{"formula": "AgCu", "sg": "I4₁/amd", "xc": "DFT (PBEsol)", "N(E) within ~0.2 eV of EF [states/eV per atom]": 0.282, "avg. Fermi velocity vF [10⁵ m/s]": 12.08, "G_Hill [GPa]": 26.26, "Young's modulus (Voigt–Reuss–Hill average) [GPa]": 74.10, "elastic stiffness constant C11 [GPa]": 148.6, "elastic stiffness constant C12 [GPa]": 142.9}
{"formula": "AsH₂Na", "sg": "Cm", "xc": "DFT (PBEsol)", "average volume per atom [A^3/atom]": 16.2}
{"formula": "CGaW₂", "sg": "R3m", "xc": "HISS", "N(E) within ~0.2 eV of EF [states/eV per atom]": 0.443, "avg. Fermi velocity vF [10⁵ m/s]": 6.160}
{"formula": "Co2HfSi2", "sg": "I4/mmm", "case": "-3% biaxial strain in the (100) plane", "xc": "DFT (r2SCAN)", "N(E) within ~0.2 eV of EF [states/eV per atom]": 0.466, "direction-averaged Drude plasma frequency [eV]": 4.536, "orientationally averaged ρλ figure of merit [10⁻¹⁶ Ω m²]": 12.75, "E_strain [meV atom⁻¹]": 30.24, "average in-plane stress (tensile positive) [GPa]": -12.92}
{"formula": "Rb2PbI4", "sg": "C2/m", "xc": "MACE-MPA-0 (machine-learned potential)", "E_form [eV per atom]": -1.28}
{"formula": "GeO₁₂Se₄Si", "sg": "P1̄", "xc": "optPBE-vdW", "calculated electronic band gap [eV]": 4.13}
{"formula": "calcia", "sg": "P6₃/mmc", "case": "biaxially strained by -0.75% in the (0001) plane", "xc": "DFT (r2SCAN)", "lowest Γ-point phonon frequency excluding acoustic modes (imaginary reported as negative) [cm^-1]": 187.8, "average electronic part of the relative permittivity": 3.599, "directionally averaged long-wavelength refractive index": 1.897, "linear birefringence (e-ray index minus o-ray index)": 0.042, "experiment": "unstrained CaO (NaCl type, Fm-3m): electronic permittivity = 3.28; unstrained CaO (phase not stated): refractive index = 1.837 (at 589 nm, made by fusion)"}
{"formula": "BiGaO₆Zn₂", "sg": "R3", "xc": "QSGW", "calculated electronic band gap [eV]": 2.79}
{"formula": "NPtSc₂Ti", "sg": "P4/mmm", "xc": "AM05", "calculated electronic band gap [eV]": 0.00}
{"formula": "zincblende zinc telluride", "xc": "DFT (PBEsol)", "remark": "without LO-TO splitting", "maximum zone-center phonon frequency (no LO-TO splitting) [cm^-1]": 181, "experiment": "highest zone-centre phonon = 177 cm⁻¹ (zinc blende, single crystal, 300 K, off-resonance Raman)"}
{"formula": "CdBeZn2S4", "sg": "R3m", "xc": "DFT (LDA)", "average volume per atom [A^3/atom]": 18.6}
{"formula": "SiO2", "sg": "Pnma", "xc": "DFT (PBEsol)", "remark": "without LO-TO splitting", "maximum zone-center phonon frequency (no LO-TO splitting) [cm^-1]": 989, "experiment": "SiO2 (rutile (stishovite), P42/mnm): highest zone-centre phonon = 967 cm⁻¹ (Raman scattering)"}
{"formula": "CdCl₆KTl", "sg": "P312", "xc": "PET-MAD-S 1.6 (machine-learned potential)", "B0 [GPa]": 16}
{"formula": "N₂YZr", "sg": "R3̄m", "xc": "MS0", "E_form [eV per atom]": -1.86}
{"formula": "Fe4ZrSi3", "sg": "P4/mmm", "xc": "HISS", "elastic stiffness constant C44 [GPa]": 148.8, "Voigt-Reuss-Hill Poisson ratio ν_VRH": 0.239, "vL (polycrystal) [km/s]": 8.210, "S-wave velocity of the polycrystalline material [km/s]": 4.805, "Debye characteristic temperature from elastic data [K]": 710.5}
{"formula": "BKN₂Na₂", "sg": "I4/mmm", "xc": "DFT (PBEsol)", "E_form [eV per atom]": -0.55}
{"formula": "Ga2Al2PAs3", "sg": "Fmm2", "case": "+0.75% biaxial strain in the (001) plane", "xc": "DFT (PBEsol)", "lowest Γ-point phonon frequency excluding acoustic modes (imaginary reported as negative) [cm^-1]": 87.05}
{"formula": "α-tin", "sg": "Fd3̄m", "xc": "GFN1-xTB (tight binding)", "average volume per atom [A^3/atom]": 34.4, "experiment": "volume = 34.19 Å³/atom (diffraction)"}
{"formula": "AsBaFMg", "sg": "P4/nmm", "xc": "GLLB-SC", "calculated electronic band gap [eV]": 3.14}
{"formula": "Hg5Cu", "sg": "P4/mmm", "xc": "r²SCAN+D4+SOC", "calculated electronic band gap [eV]": 0.00}
{"formula": "AsGaInP", "sg": "P4̄m2", "case": "-1.5% [001] uniaxial strain", "xc": "DFT (r2SCAN)", "lowest Γ-point phonon frequency excluding acoustic modes (imaginary reported as negative) [cm^-1]": 52.30}
{"formula": "AgCdZr₂", "sg": "P4/mmm", "xc": "DFT (r2SCAN)", "remark": "without LO-TO splitting", "maximum zone-center phonon frequency (no LO-TO splitting) [cm^-1]": 168}
{"formula": "Bi₂CuF₈", "sg": "C2/m", "xc": "r²SCAN+rVV10", "average volume per atom [A^3/atom]": 14.0}
{"formula": "BeLiP", "sg": "P6̄m2", "xc": "PET-MAD-S 1.6 (machine-learned potential)", "G_Hill [GPa]": 33.06, "Young's modulus (Voigt–Reuss–Hill average) [GPa]": 83.99, "elastic stiffness constant C11 [GPa]": 215.7, "elastic stiffness constant C12 [GPa]": 58.52, "elastic stiffness constant C13 [GPa]": -2.71, "elastic stiffness constant C33 [GPa]": 87.95}
{"formula": "Heusler LiPd₂Si", "xc": "MACE-MPA-0 (machine-learned potential)", "average volume per atom [A^3/atom]": 13.2}
{"formula": "ordered RuGe₀.₅Si₀.₅", "sg": "Fm3̄m", "xc": "DFT (PBEsol)", "average volume per atom [A^3/atom]": 12.9}
{"formula": "Al₃Ni₂W", "sg": "P4/mmm", "xc": "DFT (PBEsol)", "elastic stiffness constant C33 [GPa]": 232.7, "elastic stiffness constant C44 [GPa]": 121.8, "direction-averaged Drude plasma frequency [eV]": 4.553, "in-plane Drude plasma frequency [eV]": 4.614, "Drude ħω_p (c-axis component) [eV]": 4.428, "orientationally averaged ρλ figure of merit [10⁻¹⁶ Ω m²]": 14.12}
{"formula": "In₃PSe₃TeZn", "sg": "P1", "xc": "hybrid DFT (HSE06)", "highest Gamma-point phonon wavenumber of the calculated cell [cm^-1]": 330.0, "mixing enthalpy with respect to P1 ZnIn₃PTe₄ and P1 ZnIn₃PSe₄ [meV atom⁻¹]": 5.116}
{"formula": "gallia", "sg": "P6₃/mmc", "xc": "hybrid DFT (HSE06)", "remark": "doubtful: it includes the strain energy of another functional's geometry", "E_form [eV per atom]": -1.87, "experiment": "Ga2O3 (C2/m): formation enthalpy = -1100 kJ/mol (298 K)"}
{"formula": "Ir₂Mg₄Sc₃Y", "sg": "Amm2", "case": "biaxially strained by -1.5% in the (010) plane", "xc": "DFT (r2SCAN)", "lattice parameter a [Å]": 4.428, "b lattice parameter [Å]": 4.579, "ρ [g/cc]": 5.500, "mean distance to the closest neighbouring atom [Å]": 2.897, "minimum first-shell coordination distance d_min of Sc [Å]": 2.708, "maximum first-shell Sc–neighbour separation r_max [Å]": 2.834}
{"formula": "CuH₂K", "sg": "C2/m", "xc": "hybrid DFT (HSE06)", "calculated minimum direct energy gap [eV]": 2.603}
{"formula": "MnGa4", "sg": "Pnnm", "xc": "DFT (r2SCAN)", "remark": "not the ground state; doubtful: it relaxed to a cell whose proportions differ from the given one's by over 8%", "magnetic moment [μ_B/atom]": 0.75}